| Crystal | Space group | Case | experiment | Method | Remark | ω_max(Γ) [cm⁻¹] |
|---|---|---|---|---|---|---|
| NiPt3Al8 | Pm-3m | - | - | GGA-PBEsol | doubtful; without LO-TO splitting | 328 |
| Zn2HfTiO6 | R3 | - | - | r²SCAN | without LO-TO splitting | 765 |
| CaLiIn5 | P4/mmm | - | - | GGA-PBEsol | without LO-TO splitting | 354 |
| LaZn3Ge | I4mm | - | - | PET-OMat-S (machine-learned potential) | without LO-TO splitting | 217 |
| α-quartz germanium(IV) oxide | - | - | highest zone-centre phonon = 960 cm⁻¹ (Raman) | r²SCAN | without LO-TO splitting | 944 |
| lithium niobite (LiNbO2) | P6_3/mmc | uniaxial [11-20] strain of -2% | - | r²SCAN | without LO-TO splitting | 725 |
| HfTeHBr | R3m | - | - | MACE-MPA-0+D3(BJ) (machine-learned potential) | without LO-TO splitting | 1055 |
| SbS | P-3m1 | +2.25% shear deformation between [11-20] and [0001] | - | r2SCAN+D3(BJ) | without LO-TO splitting | 279 |
| In4AuSb5 | Imm2 | - | - | PET-OMAD-S (machine-learned potential) | without LO-TO splitting | 173 |
| chalcopyrite magnesium silicon diphosphide | - | +2% strain along [110], no Poisson relaxation | - | r²SCAN | without LO-TO splitting | 472 |
| SrCaNBr | R-3m | same cell size and shape as SrCaNI | - | HSE | without LO-TO splitting | 440 |
| In4PbS3 | I4/mmm | - | - | GGA-PBEsol | without LO-TO splitting | 212 |
| Ga4AlAs5 | I-4 | - | - | HISS | without LO-TO splitting | 363 |
| L10 CoPt | P4/mmm | - | - | r²SCAN | without LO-TO splitting | 207 |
| In4Se3S2 | C2/m | - | - | r²SCAN | without LO-TO splitting | 257 |
| Ga5PAs3Sb | R3m | +2.25% uniaxial strain along [11-20], other dimensions held | - | r²SCAN | without LO-TO splitting | 352 |